Cd4Zn2SeS3Te2 in No. 5 by Stillinger-Weber (force field) → volume per atom 26.4 Å³/atom
HgP2 in I4122 by PET-MAD-S 1.6 (machine-learned potential) → K0 42 GPa
SnZnS2 in No. 5 by TM → hole effective mass (harmonic mean over directions) 0.501 m_0
AgAuIn2Te4 in Fmm2 by mBEEF → calculated E_gap 1.20 eV
Cd2HgMgSe4 in No. 25, in the Cd2HgMgS4 lattice by PBEsol → calculated E_gap 0.72 eV
Lu2CN2O2 in No. 194, in the Y2CN2O2 lattice by WC → calculated E_gap 3.69 eV
CaAg3Ga2 in No. 65, (001) biaxial strain, ε = +1% by rev-vdW-DF2 → volume per atom 20.2 Å³/atom
MnRhPtAl in F-43m by AM05 → DOS near EF (about ±0.2 eV) 0.517 states/eV per atom, Fermi-surface average of vF 4.364 10⁵ m/s, spin polarisation of the electronic states near the Fermi level -15.78 %, maximum local spin moment 3.659 Bohr magnetons
Ge4O2SBr2 in No. 12 by r2SCAN → frequency of the lowest Γ-point optical mode (negative values denote imaginary frequencies) -94.30 cm^-1, mean clamped-ion dielectric constant 7.117, direction-averaged n(0) 2.668
HRhS2 in No. 31 by PBEsol+DMFT → maximum dynamically screened moment of a d shell in the paramagnetic state 0.000 Bohr magnetons, largest instantaneous d-electron local moment 1.171 Bohr magnetons
Sr2IrZnC in No. 123 by PBEsol → second-order elastic constant C33 354.8 GPa, second-order elastic constant C44 22.19 GPa, ħω_p (directional average) 4.511 eV, ωp (basal plane) 3.457 eV, Drude ħω_p (c-axis component) 6.095 eV, ρ0λ averaged over transport directions 15.26 10⁻¹⁶ Ω m²
CrPd4 in I4/m by AM05 (remark: not the ground state) → magnetic moment 0.65 μ_B/atom
BaZnOSe in No. 63 by HSE06 → calculated E_gap 3.01 eV
Sb3AsS2Se4 in No. 8 by BEEF-vdW → ΔHf -0.24 eV per atom
SrRu2O6 in No. 162, strained +1.5% in shear between [1-100] and [0001] by r2SCAN → calculated E_gap 0.00 eV; vs measured: unstrained SrRu2O6 (P-31m): band gap = 0.4 eV (single crystal, 10 K, Ru L3 RIXS)
CaGa2SiPN3 in No. 8 by r2SCAN → electron band mass 0.25 m_0